First-principles data

Compound	Symmetry	Case	Theory	Remark	Result	experiment
TaTiN	P4/nmm	+1% biaxial strain parallel to (100)	r²SCAN	-	density of states N(E) averaged over approximately E_F ± 0.2 eV 0.785 states/eV per atom; strain energy E_s 2.902 meV/atom; avg. in-plane stress (+ = tension) 3.637 GPa	-
L10 FePd	-	external pressure of 1.5 GPa	LDA	-	density of states N(E) averaged over approximately E_F ± 0.2 eV 0.627 states/eV per atom; mean Fermi velocity ⟨v_F⟩ 4.661 10⁵ m/s; spin polarization P close to the Fermi level -52.68 %; largest single-site spin moment (m_max) 2.745 Bohr magnetons	FePd (P4/mmm) at ambient pressure: ordered moment 3.01 μB (for Fe, extrapolated from room temperature to 0 K, by neutron diffraction)
ordered Ta0.5Nb0.5S4	P422	strained +1.2% in shear between [100] and [001]	PBEsol	-	density of states N(E) averaged over approximately E_F ± 0.2 eV 0.246 states/eV per atom; strain energy E_s 0.345 meV/atom; shear component of the stress tensor 0.505 GPa	-
SiIn	Fm-3m	-	LDA	-	density of states N(E) averaged over approximately E_F ± 0.2 eV 0.470 states/eV per atom; mean Fermi velocity ⟨v_F⟩ 12.59 10⁵ m/s; energy difference ΔE with respect to the I-4m2 phase 14.45 meV/atom	-
ZrMoNi6	Pmm2	-	LAK	-	density of states N(E) averaged over approximately E_F ± 0.2 eV 0.766 states/eV per atom	-
Ti2PdAu	Pmm2	-	PBEsol	-	density of states N(E) averaged over approximately E_F ± 0.2 eV 1.136 states/eV per atom; mean Fermi velocity ⟨v_F⟩ 2.641 10⁵ m/s	-
ZrTaVSi6	P2	-	PBEsol	-	density of states N(E) averaged over approximately E_F ± 0.2 eV 0.270 states/eV per atom	-
VFe2Al	Fm-3m	-	BLYP	-	density of states N(E) averaged over approximately E_F ± 0.2 eV 0.075 states/eV per atom	-
HfN	P63/mmc	-	SCAN	-	density of states N(E) averaged over approximately E_F ± 0.2 eV 0.254 states/eV per atom	-
IrCu	Pm-3m	-	RPBE	doubtful	density of states N(E) averaged over approximately E_F ± 0.2 eV 1.434 states/eV per atom; largest single-site spin moment (m_max) 0.549 Bohr magnetons	-
AlCu	R-3m	-	AM05	-	density of states N(E) averaged over approximately E_F ± 0.2 eV 0.300 states/eV per atom; mean Fermi velocity ⟨v_F⟩ 9.477 10⁵ m/s	-
Cd7Sn	P4/mmm	-	PBEsol	-	density of states N(E) averaged over approximately E_F ± 0.2 eV 0.363 states/eV per atom	-
SrRu2TiO6	P4/mmm	-	r²SCAN	-	density of states N(E) averaged over approximately E_F ± 0.2 eV 0.504 states/eV per atom; spin polarization P close to the Fermi level -15.62 %; largest single-site spin moment (m_max) 1.149 Bohr magnetons	-
LiAu2As2	I4/mmm	-	r²SCAN	-	density of states N(E) averaged over approximately E_F ± 0.2 eV 0.213 states/eV per atom	-
hcp Ta	-	-	r²SCAN	-	density of states N(E) averaged over approximately E_F ± 0.2 eV 1.290 states/eV per atom	-
δ′-NbN	P63/mmc	-	r2SCAN+rVV10	-	density of states N(E) averaged over approximately E_F ± 0.2 eV 0.172 states/eV per atom; mean Fermi velocity ⟨v_F⟩ 4.935 10⁵ m/s	-
merenskyite (PdTe2)	-	external pressure of 4 GPa	PBE	-	density of states N(E) averaged over approximately E_F ± 0.2 eV 0.477 states/eV per atom; mean Fermi velocity ⟨v_F⟩ 6.863 10⁵ m/s	-
VZr	Pm-3m	-	PBE	not the ground state	density of states N(E) averaged over approximately E_F ± 0.2 eV 1.368 states/eV per atom; mean Fermi velocity ⟨v_F⟩ 3.463 10⁵ m/s; spin polarization P close to the Fermi level -20.79 %; largest single-site spin moment (m_max) 1.501 Bohr magnetons	-
Ru5Ir3Ag2	Cmmm	-	r²SCAN	-	density of states N(E) averaged over approximately E_F ± 0.2 eV 0.990 states/eV per atom; spin polarization P close to the Fermi level -8.03 %; largest single-site spin moment (m_max) 1.312 Bohr magnetons	-
W2Co2CuAl3	Pmmm	-0.75% biaxial strain parallel to (100)	r2SCAN+rVV10	-	density of states N(E) averaged over approximately E_F ± 0.2 eV 0.736 states/eV per atom	-
CaAl2Ge2	P-3m1	+1.6% strain applied along the [0001] axis	r²SCAN	-	density of states N(E) averaged over approximately E_F ± 0.2 eV 0.054 states/eV per atom	-
PbOS	P4/nmm	lattice parameters set to MoOS values	r2SCAN+rVV10	-	density of states N(E) averaged over approximately E_F ± 0.2 eV 0.463 states/eV per atom	-
FeCo2	I4/mmm	-	r²SCAN	-	density of states N(E) averaged over approximately E_F ± 0.2 eV 0.681 states/eV per atom; mean Fermi velocity ⟨v_F⟩ 4.435 10⁵ m/s; spin polarization P close to the Fermi level -63.47 %; largest single-site spin moment (m_max) 2.900 Bohr magnetons	-
tetragonal SnO	-	-	PBEsol+D3(BJ)	-	density of states N(E) averaged over approximately E_F ± 0.2 eV 0.041 states/eV per atom	-